Measurements on TiRh3 (Pm-3m) find a density of 10.51 g/cm³.
Q: What does PBE give for TiRh3 (space group Pm-3m)?
A: The density is 10.39 g/cm³, the energy above competing phases is -110 meV/atom, the cohesive energy is 6.24 eV/atom and the states at Fermi level is 0.93 per eV per atom.

Task: estimate the r²SCAN linear response, mean field result for Mn2RhPt (space group Fm-3m) (transition: Curie).
Answer: mean-field Curie temperature by linear response 531 K

Q: What does r²SCAN+rVV10 give for VSe (space group P4/nmm)?
A: The formation energy is -0.7 eV per atom.

Q: What does r2SCAN give for Li4BN2(N3) (space group P4/mmm)?
A: The density is 1.46 g/cm³, the energy above competing phases is 47 meV/atom and the cohesive energy is 4.26 eV/atom.

Q: What does HSE06 give for AlSbO4 (space group Cmmm)?
A: The theoretical least direct gap is 3.82 eV.

Q: What does r²SCAN linear response, mean field give for BaFe4O7 (space group P-31c)?
A: The mean-field Néel temperature by linear response is 1348 K.

Task: estimate the HSE06 result for LiMgAlF6 (space group P42nm).
Answer: theoretical band gap 10.1 eV

Task: estimate the r2SCAN result for AcThO2N (space group P3m1).
Answer: formation energy -3.0 eV per atom

Task: estimate the r²SCAN+rVV10 result for KAu2AsP2 (space group C2/c).
Answer: magnetic moment 0.0 μB per atom

Measurements on CsNiCl3 (P63/mmc) find a bulk modulus of 22 GPa (295 K, from ultrasonic elastic constants).
Q: What does r²SCAN+rVV10 give for CsNiCl3 (space group P63/mmc)?
A: The bulk modulus is 23 GPa.

Q: What does G₀W₀@r²SCAN (with r²SCAN's spin-orbit coupling added) give for Li2PtO3 (space group C2/m)?
A: The theoretical least direct gap by G0W0 with spin-orbit coupling is 4.01 eV and the theoretical excess of the least direct gap over the band gap by G0W0 with spin-orbit coupling is 0.04 eV.

Task: estimate the HSE06 result for CdPdCl4 (space group P-421m).
Answer: theoretical band gap 1.9 eV

Task: estimate the r²SCAN+D4 result for N2S4O2 (space group P-1).
Answer: theoretical band gap 2.2 eV

Q: What does r²SCAN+rVV10 give for VW4S8Cl2 (space group P3m1)?
A: The formation energy is -1.0 eV per atom.

Q: What does PBE give for Ba2Ca(BO3)2 (space group C2/m)?
A: The theoretical band gap is 4.2 eV.

Task: estimate the r2SCAN result for cubic CrN.
Answer: theoretical band gap 0.3 eV

Task: estimate the r²SCAN+D3 result for MgVO4H2 (space group P2/c).
Answer: largest atomic moment 0.80 μB, magnetisation 0.19 T and lead of parallel spins over the best other order 4.3 meV per magnetic atom

Task: estimate the r2SCAN result for CaSc2ThO6 (space group Pmc21).
Answer: density 5.92 g/cm³ and cohesive energy 7.10 eV/atom

Task: estimate the r2SCAN result for KNbWO6 (space group P3) (no spin).
Answer: density 4.86 g/cm³ and cohesive energy 6.15 eV/atom

Task: estimate the PBE result for Nb6RhSb (space group Pm-3).
Answer: volume 18 Å³ per atom

Task: estimate the r²SCAN+rVV10 result for Bi4O4TeCl (space group Cmmm).
Answer: volume 20 Å³ per atom

Q: What does r2SCAN give for MnFeSb (space group F-43m)?
A: The largest atomic moment is 3.94 μB, the magnetisation is 0.43 T, the size of the spin polarisation at Fermi level is 95 % and the lead of parallel spins over the best other order is -172.7 meV per magnetic atom.

Task: estimate the r2SCAN result for Ba2NbMoO6 (space group Fm-3m).
Answer: formation energy -2.9 eV per atom

Task: estimate the r2SCAN result for Re2CoRu (space group Pmm2).
Answer: density 16.56 g/cm³, energy above competing phases 42 meV/atom, cohesive energy 6.54 eV/atom and states at Fermi level 0.45 per eV per atom

Q: What does r2SCAN give for MgCuAgBe3 (space group R3m)?
A: The magnetic moment is 0.0 μB per atom.

Task: estimate the PBE result for KLa2VS5 (space group I4/mcm).
Answer: volume 25 Å³ per atom

Task: estimate the r²SCAN+U+rVV10 result for NaMnRuBr6 (space group P312).
Answer: formation energy -1.0 eV per atom

Q: What does r²SCAN+D4 give for Zn2Mo3O8 (space group R3m)?
A: The formation energy is -2.0 eV per atom.

Q: What does rev-vdW-DF2 give for YHCl2 (space group P63/mmc)?
A: The theoretical excess of a free layer's least direct gap over its band gap is 0.08 eV, the depth of a free layer's highest filled level below the vacuum's is 7.51 eV, the step in the vacuum level across a free layer is 0.00 eV, the theoretical excess of a free layer's band gap over the crystal's is 0.35 eV and the net moment of a free layer is 0 μB per nm².

Task: estimate the r2SCAN result for AgAsSe2 (space group C2/c).
Answer: density 6.11 g/cm³, energy above competing phases 35 meV/atom and cohesive energy 2.81 eV/atom

Task: estimate the PBE result for Zr6FeAl2 (space group P-62m).
Answer: density 6.01 g/cm³, energy above competing phases 4 meV/atom, cohesive energy 5.75 eV/atom and states at Fermi level 1.25 per eV per atom

Q: What does r²SCAN+U, with Yb³⁺ and U = 5 eV give for Yb2MnSe4 (space group Fd-3m) (U: 5, valence: 3)?
A: The position of the highest filled 4f level by r2SCAN+U is -5.7 eV and the position of the lowest empty 4f level by r2SCAN+U is 0.1 eV.